Simulation summary

Formula; Space group; Case; Method; Remark; Highest zone-center phonon frequency [cm-1]; experimental value
monoclinic PbSbTe3; P2_1/m, #11; -; LDA; without LO-TO splitting; 146; -
SnGe5S2Te4; Cm; -; r²SCAN; without LO-TO splitting; 225; -
rhombohedral SnPbNa2Cl6; R3, #146; -; r²SCAN; without LO-TO splitting; 232; -
tetragonal vanadium phosphide; I4_1md, #109; -; optPBE-vdW; without LO-TO splitting; 394; -
hexagonal BiAgCu; P6_3mc, #186; at the lattice parameters of CuInBi; HSE06; without LO-TO splitting; 174; -
cubic Co7Ge; Fm-3m, #225; -; r²SCAN; without LO-TO splitting; 299; -
TiCu2Ir; Fm-3m; -; PET-OMat-S (machine-learned potential); without LO-TO splitting; 216; -
rutile germania; P4_2/mnm, #136; -; r²SCAN; without LO-TO splitting; 855; highest zone-centre phonon = 870 cm⁻¹ (rutile, single crystal, B2g, Raman)
delafossite AgInO2; R-3m; -3% uniaxial strain along [11-20]; BLYP; without LO-TO splitting; 556; unstrained AgInO2 (3-layer polytype, R-3m): highest zone-centre phonon = 614 cm⁻¹ (powder, Raman)
CaAg2Zn2; I4/mmm; -; SevenNet-l3i5 (machine-learned potential); without LO-TO splitting; 198; -
monoclinic GaIn2YN4; Pm, #6; -; SevenNet-0 (machine-learned potential); without LO-TO splitting; 550; -
tetragonal SnZn3Se4; I-42m, #121; -; r²SCAN; without LO-TO splitting; 212; -
delta-Ni2Al3; -; [11-20] axis strained by -3%, remaining dimensions unchanged; r²SCAN; without LO-TO splitting; 407; -
cubic AlNiMnW; F-43m, #216; +1.5% shear, axes [001] and [110]; r²SCAN; without LO-TO splitting; 343; -
rhombohedral ZnBeTe2; R3m, #160; +3% (0001) biaxial strain; PBEsol; without LO-TO splitting; 462; -
antiperovskite InTi3N; -; +1.5% strain applied along the [001] axis; MACE-MPA-0 (machine-learned potential); without LO-TO splitting; 366; -
half-Heusler IrTiAs; -; -; MACE-MPA-0 (machine-learned potential); without LO-TO splitting; 227; -
trigonal PbSn2Si; P3m1, #156; at p = 4.5 GPa; PET-MAD-S 1.6 (machine-learned potential); without LO-TO splitting; 463; -
rhombohedral AgTaTiC; R3m, #160; -; PET-MAD-S 1.6 (machine-learned potential); without LO-TO splitting; 676; -
tetragonal CdHg4S3Se2; I4mm, #107; -; SevenNet-0 (machine-learned potential); without LO-TO splitting; 240; -
trigonal YCaLiF6; P3, #143; -; HISS; without LO-TO splitting; 449; -
tetragonal HgCd2MgSe4; I-42m, #121; -2.4% (001) biaxial strain; PET-MAD-S 1.6 (machine-learned potential); without LO-TO splitting; 297; -
orthorhombic HfPd5; Cmmm, #65; at the lattice parameters of Pd5Zn; HSE06; without LO-TO splitting; 229; -
trigonal Mg2BaP2O8; P-3, #147; -; HSE06; without LO-TO splitting; 1198; -
hexagonal CuTaGe; P6_3/mmc, #194; -; r²SCAN; without LO-TO splitting; 249; -
hexagonal PdBaO3; P6_322, #182; at the lattice parameters of CaPdO3; r²SCAN; without LO-TO splitting; 730; -
tetragonal RhZrHf2; P4/mmm, #123; -1.6% strain applied along the [110] axis; r²SCAN; without LO-TO splitting; 185; -
Sc2Al3Ge; R-3m; -; HSE06; without LO-TO splitting; 454; -
tetragonal SnHgCuNaS4; I-4, #82; -; MACE-MPA-0 (machine-learned potential); without LO-TO splitting; 298; -
AlPdAu6; I4/mmm; -; r²SCAN; without LO-TO splitting; 211; -
CoNiCu; P3m1; -; r²SCAN; without LO-TO splitting; 268; -
tetragonal Ca4AsSbO; I4mm, #107; +1.6% (100) biaxial strain; r²SCAN; without LO-TO splitting; 389; -